{"compound": "ordered W0.75Mo0.25O3", "space_group": "P4/mmm", "system": "(110) plane strained biaxially by +2%", "method": "HSE06@PBE", "calculated smallest direct gap [eV]": 1.874}
{"compound": "Bi2SSeTe", "system": "2D slab", "method": "PBE+D3", "remark": "doubtful", "ionization energy [eV]": 6.14}
{"compound": "rock salt AlN", "system": "(001) plane strained biaxially by -1%", "method": "GW (G₀W₀@LDA)", "calculated smallest direct gap [eV]": 7.105, "lab value": "AlN (F-43m): smallest direct gap 5.93 eV (film, spectroscopic ellipsometry)"}
{"compound": "RhCo3Si4", "space_group": "R3", "method": "MACE-MPA-0 (machine-learned potential)", "elastic constant C44 [GPa]": 118.0, "Poisson's ratio (Hill average)": 0.291, "longitudinal speed of sound in a polycrystal [km/s]": 7.468, "transverse speed of sound in a polycrystal [km/s]": 4.057, "elastic Debye temperature [K]": 597.9}
{"compound": "Ba2NbSnO6", "space_group": "P4/mmm", "method": "LAK", "remark": "doubtful", "density of states within about 0.2 eV of the Fermi level [states/eV per atom]": 0.238}
{"compound": "Heusler MnFe2Al", "space_group": "Fm-3m", "method": "SevenNet-l3i5 (machine-learned potential)", "remark": "not the ground state", "longitudinal speed of sound in a polycrystal [km/s]": 6.205, "transverse speed of sound in a polycrystal [km/s]": 3.026, "elastic Debye temperature [K]": 448.8}
{"compound": "Te", "space_group": "Pm-3m", "method": "r2SCAN+D3(BJ)", "bulk modulus [GPa]": 57, "lab value": "Te (P3121): bulk modulus 23 GPa (298 K, isothermal)"}
{"compound": "Ca2PCl", "space_group": "P3m1", "method": "DFT-PBEsol", "density [g/cm³]": 2.196, "mean distance to the nearest neighbour [Å]": 2.779, "lattice constant a [Å]": 4.215, "lattice constant c [Å]": 7.205, "mean distance from the P site to its 6 nearest neighbours [Å]": 2.816}
{"compound": "AsVO4", "space_group": "Cmcm", "method": "r2SCAN+rVV10", "magnetic moment [μB per atom]": 0.33}
{"compound": "Ac3Si", "space_group": "P63/mmc", "method": "DFT-PBEsol", "density of states within about 0.2 eV of the Fermi level [states/eV per atom]": 1.021}
{"compound": "TaNb2TiC3", "space_group": "R3m", "method": "BLYP", "remark": "doubtful: it includes the strain energy of another functional's geometry", "formation energy [eV per atom]": -0.68}
{"compound": "InGa2P3", "space_group": "R3", "system": "at p = 3 GPa", "method": "DFT-PBEsol", "volume [Å³ per atom]": 21.3}
{"compound": "gamma-Ge3N4", "method": "DFT-PBE", "lattice constant a [Å]": 8.320, "density [g/cm³]": 6.318, "mean distance to the nearest neighbour [Å]": 1.948, "shortest distance from Ge to its first shell of neighbours [Å]": 1.922, "longest distance from Ge to its first shell of neighbours [Å]": 2.013, "lab value": "a = 8.213 Å (powder, X-ray diffraction), density 6.57 g/cm³ (γ, spinel)"}
{"compound": "La3Si2", "space_group": "P4/mbm", "method": "RPBE", "density of states within about 0.2 eV of the Fermi level [states/eV per atom]": 1.141}
{"compound": "Pb4Zr2Sb2O13", "space_group": "Imm2", "method": "HSE06@PBE", "calculated band gap [eV]": 2.54}
{"compound": "α-Sr3P2O8", "system": "(0001) plane strained biaxially by -0.8%", "method": "MACE-MPA-0 (machine-learned potential)", "volume [Å³ per atom]": 13.1, "lab value": "unstrained Sr3P2O8 (R-3m): volume 12.76 Å³/atom (300 K, diffraction)"}
{"compound": "ordered Mg0.4Zn0.6O", "space_group": "R-3m", "system": "at p = 9 GPa", "method": "DFT (LDA)", "hole mass (harmonic mean over directions) [m_e]": 1.197}
{"compound": "Ga7BP8", "space_group": "Pm", "method": "DFT-r2SCAN", "mean distance from the P site to its first shell of neighbours [Å]": 2.276}
{"compound": "BiVO4", "space_group": "Cmmm", "method": "MS2", "remark": "doubtful: so small a gap may close between the k-points", "calculated band gap [eV]": 0.04}
{"compound": "SnSi2Ge3", "space_group": "I-4m2", "system": "under +3.6% shear between [100] and [001]", "method": "DFT-PBE", "energy relative to the unstrained cell [meV/atom]": 5.234, "shear stress [GPa]": 1.881}
{"compound": "Ge9Si", "space_group": "I-4m2", "system": "+2.25% shear strain between [001] and [110]", "method": "GFN1-xTB (tight binding)", "energy relative to the unstrained cell [meV/atom]": 1.549, "shear stress [GPa]": 0.913}
{"compound": "wurtzite ZnS", "method": "DFT-HSE06", "calculated smallest direct gap [eV]": 3.323, "lab value": "band gap 3.91 eV (2H, 2 K, gap at Gamma)"}
{"compound": "ordered CdS0.5Se0.25Te0.25", "space_group": "Pm", "method": "DFT-r2SCAN", "formation energy [eV per atom]": -0.69}
{"compound": "ordered Ge0.125Si0.875C", "space_group": "P3m1", "method": "DFT-r2SCAN", "lowest optical phonon at the zone centre (negative if imaginary) [cm⁻¹]": 99.98, "mean electronic relative permittivity": 6.731, "long-wavelength refractive index (mean over directions)": 2.594, "birefringence (extraordinary less ordinary index)": 0.054}
{"compound": "ordered Ba0.5Sr0.5TaO3", "space_group": "P4/mmm", "method": "MACE-MPA-0 (machine-learned potential)", "lowest optical phonon at the zone centre (negative if imaginary) [cm⁻¹]": 60.58}
{"compound": "SnCdSe2", "system": "sheet, +3% uniaxial strain along a shortest lattice vector", "method": "DFT-PBEsol", "hole mass (harmonic mean over directions) [m_e]": 0.676, "energy relative to the unstrained cell [meV/atom]": 3.506, "uniaxial stress, positive in tension [N/m]": 0.711}
{"compound": "LiNbO3", "space_group": "C2/m", "system": "-0.8% uniaxial strain along [100]", "method": "MACE-MPA-0 (machine-learned potential)", "energy relative to the unstrained cell [meV/atom]": 0.382, "uniaxial stress, positive in tension [GPa]": -1.158}
{"compound": "ordered InP0.5As0.5", "space_group": "R3m", "system": "(0001) plane strained biaxially by +3%", "method": "DFT-PBEsol", "volume [Å³ per atom]": 27.9}
{"compound": "AuGaTe2", "space_group": "I4/mcm", "method": "PET-MAD-S 1.6 (machine-learned potential)", "remark": "doubtful: it relaxed to a cell whose proportions differ from the given one's by over 8%", "formation energy [eV per atom]": 0.05}
{"compound": "Y2Sc4InN7", "space_group": "R3m", "method": "PET-MAD-S 1.6 (machine-learned potential)", "shear modulus (Hill average) [GPa]": 128.5, "Young's modulus (Hill average) [GPa]": 309.8, "elastic constant C11 [GPa]": 354.5, "elastic constant C12 [GPa]": 88.67, "elastic constant C13 [GPa]": 80.26, "elastic constant C33 [GPa]": 370.9}
{"compound": "ordered InTe0.5S0.5", "space_group": "R-3m", "method": "WC", "density of states within about 0.2 eV of the Fermi level [states/eV per atom]": 0.472, "mean Fermi velocity [10⁵ m/s]": 7.490}
{"compound": "Fe6PtCo", "space_group": "P4/mmm", "system": "(110) plane strained biaxially by -1.5%", "method": "MS2", "density of states within about 0.2 eV of the Fermi level [states/eV per atom]": 0.446, "spin polarisation near the Fermi level [%]": -29.42, "largest spin moment on one atom [μB]": 2.828}